Calculated properties

1. monoclinic Cr$_{12}$O$_{17}$ (C2): r2SCAN+U volume per atom 10.0 Å3/atom
2. rhombohedral PtTe$_{4}$ (R$\bar{3}$m): r2SCAN+D4 volume per atom 26.8 Å3/atom
3. Sr2Bi2ZnTi3O12 (R3): DFT (r2SCAN) volume per atom 12.5 Å3/atom
4. cubic ordered In$_{0.5}$Al$_{0.5}$O (Fd$\bar{3}$m): DFT (r2SCAN) volume per atom 15.9 Å3/atom
5. tetragonal Li$_{2}$MgSiO$_{4}$ (I$\bar{4}$): DFT (r2SCAN) volume per atom 10.3 Å3/atom [observed: Li2MgSiO4 (P21/c): volume 10.51 Å³/atom (diffraction)]
6. triclinic Tl$_{4}$WO$_{5}$ (P1), no spin: r2SCAN+rVV10 volume per atom 22.0 Å3/atom
7. double half-Heusler Ti$_{2}$Ni$_{2}$InSb: r2SCAN+rVV10 volume per atom 17.0 Å3/atom
8. trigonal MgBe$_{2}$Ta$_{6}$O$_{11}$ (P$\bar{3}$m1): DFT (r2SCAN) volume per atom 10.8 Å3/atom